We ran PBEsol+SOC on LiNi in R-3m (on the lattice of MgNi) and found that its net magnetic moment μ is 0.1 Bohr magnetons per atom. We ran SOGGA on Hg4SiGe3 in Pmm2 and found that its density of states within about 0.2 eV of the Fermi energy is 0.508 states/eV per atom. We ran DFT-HSE06 on YRa2PO6 in Fm-3m and found that its calculated smallest direct gap is 6.177 eV. When SnPbAg2Cl6 in R3 is calculated with PET-MAD-S 1.6 (machine-learned potential) (remark: without LO-TO splitting), the ω_max(Γ) is 233 1/cm. When SnCoMn2 in F-43m (+1% biaxial strain in the (111) plane) is calculated with DFT-PBEsol (remark: doubtful), the density of states within about 0.2 eV of the Fermi energy is 1.077 states/eV per atom, the ⟨vF⟩ is 1.048 10⁵ m/s, the spin polarisation in the vicinity of the Fermi level is 81.15 %, the largest local magnetic moment (spin contribution) is 3.004 μ_B, the E(ε) − E(0) is 2.508 meV atom⁻¹ and the mean in-plane stress (negative in compression) is 3.160 GPa. When delafossite AgAlO2 in R-3m (+1.5% biaxial strain in the (10-10) plane) is calculated with evGW0@PBEsol, the calculated band gap is 2.5 eV. When unstrained AgAlO2 (3-layer polytype, R-3m) is measured, the band gap is 3.2 eV (powder, diffuse reflectance). We ran DFT-r2SCAN on Sr3Ra3Se2O4 in P-1 (remark: doubtful) and found that its direction-averaged hole mass mh (harmonic mean) is 1.048 m0. We ran LAK on Sn2BaO3 in C2/c (remark: doubtful: it includes the strain energy of another functional's geometry) and found that its formation energy per atom is -2.1 eV atom⁻¹. When ordered HgSe0.25Te0.75 in Pm is calculated with DFT-r2SCAN, the Hg-site bond length averaged over the 4 nearest neighbours is 2.808 Å. When MgCN2 in P63/mmc (+2.25% shear strain between [1-100] and [0001]) is calculated with OFR2, the E(ε) − E(0) is -0.030 meV atom⁻¹ and the σ_shear is 0.034 GPa. When Zr3Sc in Pmm2 is calculated with sX-LDA (remark: doubtful: the average over energy may be far from the value at the Fermi level itself, and can even change the other way), the density of states within about 0.2 eV of the Fermi energy is 0.708 states/eV per atom and the ⟨vF⟩ is 3.101 10⁵ m/s. When Al6TaTi in P4/mmm is calculated with DFT-HSE06, the density of states within about 0.2 eV of the Fermi energy is 0.231 states/eV per atom. When YAlO3 in Pnma is calculated with DFT (LDA) (remark: doubtful: it includes the strain energy of another functional's geometry), the formation energy per atom is -3.7 eV atom⁻¹. In the lab, it shows a formation enthalpy of -1813.4 kJ/mol (perovskite, 298 K). When V2W2Ge3Si5 in P4mm is calculated with WC, the density of states within about 0.4 eV of the Fermi energy is 0.329 states/eV per atom. We ran DFT-r2SCAN on Rh2RuLaB in P4/mmm and found that its ρλ along the c-axis is 8.939 10⁻¹⁶ Ω m². We ran DFT-r2SCAN on NbW2 in Cmme and found that its resistivity ρ at 300 K is 8 μΩ·cm. When Al2InAs3 in I-4m2 is calculated with DFT-PBEsol, the average volume per atom is 25 A^3/atom. When Rb2ZnGeS4 in I-42m is calculated with DFT-HSE06, the D_calc is 3.511 g/cm³, the average nearest-neighbour interatomic distance is 2.500 Å, the a is 8.039 Å, the c lattice constant is 6.398 Å and the S-site bond length averaged over the 2 nearest neighbours is 2.324 Å. When Be2CdSe3 in Cc is calculated with rSCAN (remark: doubtful: it includes the strain energy of another functional's geometry), the formation energy per atom is -0.8 eV atom⁻¹. We ran SG4 on Ca2ZnCdSi2 in C2/m (remark: doubtful: the cell and its end members may not have kept one structure) and found that its mixing enthalpy with respect to P63/mmc CaZnSi and P63/mmc CaCdSi is 7.571 meV atom⁻¹. When Sn2CdCuSb4 in I-4 is calculated with DFT-PBEsol, the formation energy per atom is 0.1 eV atom⁻¹. When CaZrIr2 in P4/mmm (-3% biaxial strain in the (001) plane) is calculated with DFT-PBEsol, the frequency of the lowest Γ-point optical mode (negative values denote imaginary frequencies) is 88.22 1/cm. When IrRuSc2 in Fm-3m is calculated with DFT-r2SCAN (remark: without LO-TO splitting), the ω_max(Γ) is 280 1/cm. We ran DFT-r2SCAN on Lu2Cu2STe3 in C2 (on the lattice of Cu2In2STe3) (remark: without LO-TO splitting) and found that its ω_max(Γ) is 308 1/cm. We ran DFT-PBEsol on SnGaO3 in P-31m and found that its frequency of the lowest Γ-point optical mode (negative values denote imaginary frequencies) is 107.2 1/cm, its mean high-frequency relative permittivity is 4.402, its mean κ_lat (T = 300 K) is 26.13 W/(m·K), its lattice thermal conductivity perpendicular to the c axis at 300 K is 31.88 W/(m·K), its κl,avg (300 K, no isotope scattering) is 26.84 W/(m·K) and its n_avg (long-wavelength limit, mean over directions) is 2.098. We ran DFT-PBEsol on FrRuF6 in R-3 (remark: doubtful) and found that its a is 8.052 Å and its c lattice constant is 8.133 Å. We ran DFT-r2SCAN on Cu2MgSiSe3Te in Cm and found that its calculated smallest direct gap is 1.123 eV. We ran r²SCAN+rVV10 on MgOCl in C2/m (remark: doubtful: it includes the strain energy of another functional's geometry) and found that its formation energy per atom is -2.0 eV atom⁻¹. When Zr3S4Te2 in P3m1 (-1% biaxial strain in the (0001) plane) is calculated with MVS, the density of states within about 0.2 eV of the Fermi energy is 0.182 states/eV per atom. We ran DFT-PBEsol on NaScTe2 in R-3m and found that its elastic stiffness coefficient c13 is 21.48 GPa, its elastic stiffness coefficient c33 is 51.10 GPa, its elastic stiffness coefficient c44 is 20.25 GPa, its Poisson's ratio (Hill) is 0.252, its longitudinal wave speed cL in a polycrystal is 3.639 km/s and its polycrystalline transverse sound velocity is 2.095 km/s. When CuPdHf in I4mm is calculated with PET-MAD-S 1.6 (machine-learned potential) (remark: without LO-TO splitting), the ω_max(Γ) is 190 1/cm. We ran vdW-DF-C09 on Ni2RuIrSi2 in P4mm and found that its net magnetic moment μ is 0.0 Bohr magnetons per atom.